Computed values

Task: estimate the GGA-PBEsol result for Sc3GaO6 [R3].
Answer: calculated bandgap 4.3 eV

Task: estimate the GGA-PBE result for a free-standing 2D crystal of BiSnSbTe₄.
Answer: calculated bandgap 0.7 eV

When SiC (4H, P63mc) at ambient pressure is measured, the band gap is 3.2 eV (298 K).
Task: estimate the r²SCAN result for 4H-carborundum (at a pressure of 2 GPa).
Answer: calculated bandgap 2.6 eV

Task: estimate the HSE03 result for a free-standing 2D crystal of ScBCO (using the InBCO cell parameters).
Answer: calculated bandgap 1.0 eV

Task: estimate the revPBE result for ordered Ta₀.₅Nb₀.₅Ge₂ [P2, no. 3].
Answer: calculated bandgap 0.0 eV

Task: estimate the TPSS result for C2GeSi [C2/m].
Answer: calculated bandgap 0.0 eV

Q: What does HSEsol give for MgHg3S4 [Pm]?
A: The calculated bandgap is 1.2 eV.

In the lab, Gd2O3 (Ia-3) shows a band gap of 5.3 eV (approximate).
Q: What does HSEsol give for C-type gadolinium(III) oxide?
A: The calculated bandgap is 4.9 eV.

Experimentally, ReO3 (Pm-3m) at ambient pressure has a band gap of 0 eV (metallic, no gap).
Q: What does SCAN give for cubic ReO3 [Pm-3m] (at 15 GPa)?
A: The calculated bandgap is 0.0 eV.

Q: What does LAK give for ordered Si₀.₅Ge₂.₅N₄ [Pm, no. 6]?
A: The calculated bandgap is 3.4 eV.

Experimentally, ZrSe2 (P-3m1) has a band gap of 1.18 eV.
Q: What does HSE06@PBE give for zirconium(IV) selenide (ZrSe₂) [Pca2₁, no. 29]?
A: The calculated bandgap is 1.4 eV.

Task: estimate the GGA-PBEsol result for HfZr3S8 [P-42m].
Answer: calculated bandgap 0.9 eV